Computed values

C4H4N8O2 (P21/c) by PET-OMAD-S+D3(BJ) (machine-learned potential) → volume per atom 9.8 Å³ per atom [experiment: volume = 10.03 Å³/atom (153 K, diffraction)]
monoclinic C$_2$H$_4$O$_2$SSe (Pc, #7) by HSE06+D3(BJ) → volume per atom 11.5 Å³ per atom [experiment: volume = 11.87 Å³/atom (173 K, diffraction)]